formula & space group & system & functional & remark & ω_max(Γ) [cm⁻¹] & measured \\
\hline
LuNi2Si2 & I4/mmm & - & HSE06 & without LO-TO splitting & 418 & - \\
AlAuCaSi2 & I-4m2 & - & MACE-MPA-0 (machine-learned potential) & doubtful: it relaxed to a cell whose proportions differ from the given one's by over 8%; without LO-TO splitting & 397 & - \\
GeOs2Ti & Fm-3m & - & r²SCAN & without LO-TO splitting & 261 & - \\
Cd5Ni4Pd2Zn & I4/mmm & 3 GPa & r²SCAN & without LO-TO splitting & 242 & - \\
CdSbBr & P21/m & on the lattice of CdSbI & rVV10 & doubtful: differences from other cells or methods may come from unequal k-meshes, smearings or other settings; without LO-TO splitting & 170 & - \\
lutetium(III) selenide (Lu2Se3) & C2/c & - & r²SCAN & without LO-TO splitting & 201 & - \\
FeNi4 & Immm & - & EAM (force field) & without LO-TO splitting & 416 & - \\
Be2Cd2STe3 & P-4m2 & - & MACE-MPA-0 (machine-learned potential) & without LO-TO splitting & 458 & - \\
Au2Nb3 & I4/mmm & -2.4% equibiaxial strain in (001) & MACE-MPA-0 (machine-learned potential) & without LO-TO splitting & 215 & - \\
Mg4Ta2O9 & P63/m & - & r²SCAN+D3(BJ)-ATM & without LO-TO splitting & 844 & Mg4Ta2O9 (P-3c1): highest zone-centre phonon = 823 cm⁻¹ (powder, 84 K, Raman scattering) \\
MoNb2Zn & P4/mmm & -2.25% axial strain along [110] at fixed cross-section & HSE06 & without LO-TO splitting & 266 & - \\
GeP & P-3m1 & - & rVV10 & without LO-TO splitting & 349 & GeP (C2/m): highest zone-centre phonon = 375 cm⁻¹ (single crystal, polarised Raman) \\
PdV8 & I4/mmm & 4.5 GPa & MEAM (force field) & without LO-TO splitting & 273 & - \\
AlBGa4N6 & R3 & uniaxial strain ∥ [0001]: +1% & PBEsol & without LO-TO splitting & 772 & - \\
M'-lutetium tantalate & P2/c & - & PBEsol & without LO-TO splitting & 807 & - \\
FeMnO3 & R-3 & - & r²SCAN & without LO-TO splitting & 592 & - \\
AuIn3Sb4 & I-42m & using the In3GaSb4 cell parameters & MACE-MPA-0 (machine-learned potential) & without LO-TO splitting & 155 & - \\
SrScPd2Al & I-4m2 & - & MACE-MPA-0 (machine-learned potential) & without LO-TO splitting & 253 & - \\
CdCu2S2SiTe2 & C2 & +2% axial strain along [001] at fixed cross-section & r²SCAN & without LO-TO splitting & 452 & - \\
KLaO6Ti2 & Imm2 & - & PBEsol & without LO-TO splitting & 804 & - \\
MoZr5 & C2/m & +2.4% equibiaxial strain in (001) & PBEsol & without LO-TO splitting & 189 & - \\
Pt3Si & Pm-3m & - & HISS & without LO-TO splitting & 208 & - \\
zinc cyanamide (ZnCN2) & I-42d & 4 GPa & r²SCAN & without LO-TO splitting & 2142 & - \\
tin nitride (Sn3N4) & Pnma & - & PET-MAD-S 1.6+D3(BJ) (machine-learned potential) & without LO-TO splitting & 756 & - \\